{"formula": "Sn2GeSi", "sg": "R3m", "xc": "PET-MAD-S 1.6 (machine-learned potential)", "Hill-averaged shear modulus G_H [GPa]": 23.20, "aggregate Young's modulus Y (VRH) [GPa]": 60.26, "C11 [GPa]": 76.05, "C12 [GPa]": 31.31, "C13 [GPa]": 33.35, "C33 [GPa]": 105.8}
{"formula": "wurtzite silicon carbide", "case": "wurtzite input cell", "xc": "PBEsol", "atomic volume [A^3/atom]": 10.4, "measured": "volume 10.34 Å³/atom (diffraction)"}
{"formula": "AuAl2Bi2", "sg": "C2/c", "xc": "MACE-MPA-0 (machine-learned potential)", "remark": "without LO-TO splitting", "top zone-centre optical mode [cm⁻¹]": 241}
{"formula": "rhombohedral NiHfO3", "sg": "R-3", "xc": "PET-OMat-S (machine-learned potential)", "softest optical mode frequency at q = 0 (negative if unstable) [cm⁻¹]": 119.9}
{"formula": "Pb2ScNbO6", "sg": "Pmm2", "xc": "rev-vdW-DF2", "ΔE_f [eV atom⁻¹]": -2.50}
{"formula": "orthorhombic CaMgF4", "sg": "Cmmm", "xc": "LDA", "atomic volume [A^3/atom]": 13.0}
{"formula": "Nb2SSe3", "case": "nanosheet, keeping the Mo2SSe3 lattice", "xc": "PBE", "DOS near E_F (about ±0.2 eV) [states/eV per atom]": 0.915}
{"formula": "ScGe2SbTe5", "sg": "P3m1", "case": "+1.6% uniaxial strain along [1-100], other dimensions held", "xc": "LDA", "energy relative to the unstrained structure [meV per atom]": 2.115, "uniaxial tensile stress (negative in compression) [GPa]": 1.445}
{"formula": "orthorhombic PdIrSi2", "sg": "Pmm2", "case": "keeping the PdNiSi2 lattice", "xc": "PBEsol", "remark": "doubtful: the average over energy may be far from the value at the Fermi level itself, and can even change the other way", "DOS near E_F (about ±0.4 eV) [states/eV per atom]": 0.344}
{"formula": "tetragonal ZrAgZnC2", "sg": "I-4m2", "xc": "PBE", "atomic volume [A^3/atom]": 19.1}
{"formula": "tetragonal tantalum dioxyfluoride", "sg": "P4_2/mmc", "case": "at 6 GPa", "xc": "PBE", "ΔV/V_0 [%]": -3.031}
{"formula": "trigonal Re2S3Te", "sg": "P3m1", "xc": "PBE+D3(BJ)", "DOS near E_F (about ±0.2 eV) [states/eV per atom]": 0.725, "spin polarisation near the Fermi level [%]": 15.41, "largest single-site spin moment (m_max) [μ_B]": 0.375}
{"formula": "NaCl-type lanthanum phosphide", "case": "-1.5% isotropic strain within the (001) plane", "xc": "PET-OMAD-S (machine-learned potential)", "energy relative to the unstrained structure [meV per atom]": 7.031, "mean in-plane stress σ_∥ (positive = tensile) [GPa]": -2.953}
{"formula": "monoclinic Zr2TiPdSi4", "sg": "Pm", "case": "+1.5% uniaxial strain parallel to [001]", "xc": "PBEsol", "DOS near E_F (about ±0.2 eV) [states/eV per atom]": 0.401, "energy relative to the unstrained structure [meV per atom]": 1.009, "uniaxial tensile stress (negative in compression) [GPa]": 1.303}
{"formula": "orthorhombic CuGaAl", "sg": "Fmmm", "xc": "PET-MAD-S 1.6 (machine-learned potential)", "ΔE_f [eV atom⁻¹]": -0.08}
{"formula": "HfZr3N4", "sg": "C2/m", "case": "+0.8% uniaxial strain along [010]", "xc": "PBEsol", "atomic volume [A^3/atom]": 11.7}
{"formula": "LiGaS2", "sg": "P21", "xc": "PBE", "remark": "doubtful", "m_h* (harmonic average over directions) [m₀]": 0.929}
{"formula": "cubic strontium titanate", "sg": "Pm-3m", "case": "+1% uniaxial strain parallel to [110]", "xc": "PBE", "energy relative to the unstrained structure [meV per atom]": 0.909, "uniaxial tensile stress (negative in compression) [GPa]": 2.651}
{"formula": "BiSbTe2", "sg": "P3m1", "case": "on the lattice of BiSbSe2", "xc": "r²SCAN+D3(BJ)", "computed VBM–CBM gap [eV]": 0.00}
{"formula": "Ru2NiAl", "sg": "Fm-3m", "xc": "PBEsol", "softest optical mode frequency at q = 0 (negative if unstable) [cm⁻¹]": 148.3}
{"formula": "tetragonal TaVN", "sg": "P4/nmm", "xc": "PET-OMAD-S (machine-learned potential)", "atomic volume [A^3/atom]": 11.3}
{"formula": "HfNbB4", "sg": "P6/mmm", "xc": "PBEsol", "ΔE_f [eV atom⁻¹]": -0.94}
{"formula": "CoAg", "sg": "P4/mmm", "xc": "WC", "atomic volume [A^3/atom]": 13.9}
{"formula": "orthorhombic Mn2FeCo", "sg": "Pmm2", "case": "+2% uniaxial strain parallel to [001]", "xc": "PBEsol", "remark": "doubtful", "atomic volume [A^3/atom]": 10.1}